1. ZrSe2 (zirconium diselenide) (space group No. 166), free-standing 2D crystal, layer number N = 1: r²SCAN+D3(BJ) CBM depth below vacuum 5.1 eV; vs measured: ZrSe2 (P-3m1): electron affinity 5.02 eV ((001) face, photoemission threshold minus known band gap)
2. Hf3PtS4Te4 (space group No. 10), neutral Vac_Te (site 2 of 2), 24-atom simulation cell, with respect to the elemental phases: LDA (remark: doubtful: it includes the strain energy of another functional's geometry) E_f 2.7 eV
3. Sn2Ge5C (space group No. 1): r2SCAN V/N 22 Å³ per atom
4. Y3Sc3In2N8 (space group Pm), neutral Sc interstitial, 32-atom cell: r²SCAN+D3(BJ)-ATM calculated maximum bandgap in the neighbourhood of the Fermi energy 1.023 eV, calculated HOMO-LUMO gap 0.000 eV